IrOsS₄ (P2/m) (external pressure of 1.5 GPa) was studied in rVV10, where its density of states within about 0.2 eV of the Fermi level equals 0.887 states/eV per atom.
Within MEAM (force field), FeMnNi₆ (P4/mmm) (-1.2% (110) biaxial strain) is found to have a volume of 11.1 Å³/atom.
Within DFT-PBE, Ba₂O₆PbSn (P4/mmm) is found to have a formation energy of -1.91 eV/atom.
Within DFT (LDA), zinc-blende HgS is found to have an energy relative to the P3221 structure of 42.20 meV/atom.
Within MACE-MPA-0 (machine-learned potential), Ge₃PbSi₂ (I4̄m2) is found to have an elastic constant C44 of 24.06 GPa.
2H-MoTe₂ (P6₃/mmc) was studied in DFT (LDA), where its mean electron effective mass equals 0.43 m_e.
As₄SbTaZn₂ (Pmm2) was studied in WC, where its calculated band gap equals 0.00 eV.
Within vdW-DF-cx, BaS₃V (P6₃/mmc) (with the lattice vectors of BaHfS₃) is found to have a calculated band gap of 0.00 eV.
Within DFT-PBEsol, La₈N₄S₃Se₃ (Pm) (-1.5% (001) biaxial strain) is found to have a hole mass (harmonic mean over directions) of 1.004 m_e, an energy relative to the unstrained cell of 3.640 meV/atom and a mean in-plane stress, positive in tension of -1.551 GPa.
A 2D form of Hf₃S₈Zr was studied in DFT-HSE06, where its ionization energy equals 7.01 eV.
Within mBJ, Ga4Al2P3As3 (Cm) is found to have a mean electron effective mass of 0.16 m_e.
TiMoS3 (P21/m) (-1.5% biaxial strain in the (001) plane) was studied in WC, where its calculated band gap equals 0.00 eV.
CaH₂ (Fm3̄m) was studied in DFT-PBE, where its bulk modulus equals 44 GPa.
cubic Ag₂O (under biaxial strain of -1.5% in the (001) plane, other dimensions fixed) was studied in PET-OMat-S (machine-learned potential) (remark: without LO-TO splitting), where its highest zone-center phonon frequency equals 545 cm-1. Experiment gives unstrained Ag2O (Pn-3m) a highest zone-centre phonon of 540 cm⁻¹ (powder, 300 K, far-infrared absorption).
AuI₆InRb₂ (P4/mmm) was studied in PET-OMat-S (machine-learned potential), where its elastic constant C44 equals 5.52 GPa.
1T-S₂Ta (P3̄m1) (+1% strain along [11̄00], no Poisson relaxation) was studied in DFT (LDA), where its density of states within about 0.2 eV of the Fermi level equals 0.489 states/eV per atom, its mean Fermi velocity equals 5.388 10⁵ m/s, its energy relative to the unstrained cell equals 1.196 meV/atom and its uniaxial stress, positive in tension equals 1.869 GPa.
Within DFT-PBEsol, L12 NbZn₃ is found to have a volume of 14.5 Å³/atom. As measured, NbZn3 (Pm-3m) has a volume of 15.22 Å³/atom (diffraction).
Within DFT-PBEsol, AlGaS₆Sc₂ (R3) is found to have a hole mass (harmonic mean over directions) of 0.393 m_e.
Ge₆SiSn (P3m1) (-1.5% axial strain in the [0001] direction) was studied in DFT-PBEsol, where its mean transverse strain equals 0.274 %.
N₂SiZn (R3m) was studied in r2SCAN+rVV10, where its mean electron effective mass equals 0.25 m_e.
Within GFN1-xTB (tight binding), MoS₂Se₂W (P3̄m1) (+0.5% axial strain in the [11̄00] direction) (remark: doubtful: it relaxed to a cell whose proportions differ from the given one's by over 8%) is found to have a calculated band gap of 0.93 eV. Experiment gives MoS2Se2W (alloy, P63/mmc) an optical gap of 1.74 eV (nanostructure, UV-Vis absorbance).
A 2D form of MoS₂ (+0.8% in-plane uniaxial strain perpendicular to the shortest lattice vector) was studied in DFT (LDA), where its energy relative to the unstrained cell equals 0.646 meV/atom and its uniaxial stress, positive in tension equals 1.000 N/m.
InSbTeSe (Ima2) was studied in DFT-r2SCAN, where its density of states within about 0.2 eV of the Fermi level equals 0.314 states/eV per atom.
Within DFT-HSE06, a 2D form of Bi₃SbTe₆ (+1.5% in-plane biaxial strain) is found to have an electron affinity of 4.46 eV.